{"compound": "cubic perovskite potassium nickel trifluoride", "space_group": "#221", "method": "HSEsol", "theoretical energy gap [eV]": 5.97, "observed": "band gap 6.2 eV (cubic perovskite, approximate value)"}
{"compound": "trigonal Ag3AuI4", "space_group": "#156", "method": "r2SCAN+rVV10", "theoretical energy gap [eV]": 1.31}
{"compound": "tetragonal TaNiGe2", "space_group": "#139", "method": "DFT (PBEsol)", "theoretical energy gap [eV]": 0.00}
{"compound": "monoclinic In6AlAs7", "space_group": "#8", "system": "-1.6% uniaxial strain parallel to [100]", "method": "DFT (r2SCAN)", "theoretical energy gap [eV]": 0.40}
{"compound": "monoclinic In2Ga3AlAs6", "space_group": "#8", "system": "+2% uniaxial strain parallel to [100]", "method": "HSE06@PBE", "theoretical energy gap [eV]": 0.77}
{"compound": "orthorhombic HfSn2GeO8", "space_group": "#47", "system": "under biaxial strain of +0.8% in the (100) plane", "method": "PBE0@PBE", "theoretical energy gap [eV]": 3.68}
{"compound": "TiGe3O8", "space_group": "Immm", "method": "DFT (PBEsol)", "theoretical energy gap [eV]": 1.56}
{"compound": "trigonal Sc2Ge2Te5", "space_group": "#164", "system": "under biaxial strain of +1.2% in the (0001) plane", "method": "MS2", "theoretical energy gap [eV]": 0.73}
{"compound": "orthorhombic NbW2MoSe8", "space_group": "#44", "system": "under biaxial strain of +0.75% in the (010) plane", "method": "PBE+D3(BJ)", "theoretical energy gap [eV]": 0.00}
{"compound": "Ga2AlN3", "space_group": "Cc", "method": "MS2", "theoretical energy gap [eV]": 2.70, "observed": "Ga2AlN3 (alloy, P63mc): band gap 4.09 eV (film, photoluminescence peak)"}
{"compound": "Cs4WTeO6", "space_group": "P3", "system": "+6.75% shear strain between [1-100] and [11-20]", "method": "DFT (PBE)", "theoretical energy gap [eV]": 2.20}
{"compound": "monoclinic W4Nb3", "space_group": "#12", "system": "constrained to the W4Mo3 lattice", "method": "DFT (PBE)", "theoretical energy gap [eV]": 0.00}
{"compound": "wurtzite cadmium selenide", "method": "DFT (PBEsol)", "theoretical energy gap [eV]": 0.58, "observed": "band gap 1.74 eV (α, 298 K)"}
{"compound": "Ta3W3N4", "space_group": "P4mm", "system": "+2.25% uniaxial strain along [001]", "method": "optB88-vdW", "theoretical energy gap [eV]": 0.00}
{"compound": "monoclinic Ge2Bi2Te5", "space_group": "#8", "method": "GW (G0W0 from PBE)", "remark": "doubtful: the k-points may have missed a band edge, or a crossing of bands", "theoretical energy gap [eV]": 0.43}
{"compound": "trigonal Zr3CN2", "space_group": "#164", "system": "under biaxial strain of +1.5% in the (11-20) plane", "method": "DFT (PBE)", "theoretical energy gap [eV]": 0.00}
{"compound": "tetragonal KLaMn2O6", "space_group": "#123", "system": "↑↓↑↓ spin stacking of (001) planes", "method": "DFT (PBE)", "theoretical energy gap [eV]": 0.26}
{"compound": "trigonal TiPtSe2Te2", "space_group": "#156", "system": "under biaxial strain of -0.75% in the (0001) plane", "method": "DFT-LDA", "theoretical energy gap [eV]": 0.00}
{"compound": "hexagonal BaAlBO3F2", "space_group": "#190", "method": "HSE06@PBE", "theoretical energy gap [eV]": 8.36, "observed": "optical gap 7.52 eV (UV absorption edge)"}
{"compound": "orthorhombic PbHg2Zn2S5", "space_group": "#44", "method": "DFT (PBEsol)", "theoretical energy gap [eV]": 1.21}
{"compound": "orthorhombic Ga2S2Se", "space_group": "#44", "system": "under biaxial strain of +1.2% in the (100) plane", "method": "HSE06@PBE", "theoretical energy gap [eV]": 1.34}
{"compound": "tetragonal YAu2", "space_group": "#139", "system": "constrained to the ScAu2 lattice", "method": "DFT (PBEsol)", "theoretical energy gap [eV]": 0.00}
{"compound": "Y7AlN8", "space_group": "Cm", "method": "hybrid DFT (HSE06)", "theoretical energy gap [eV]": 2.15}
{"compound": "NaCl-type strontium oxide", "method": "rev-vdW-DF2", "theoretical energy gap [eV]": 3.24, "observed": "band gap 5.8 eV"}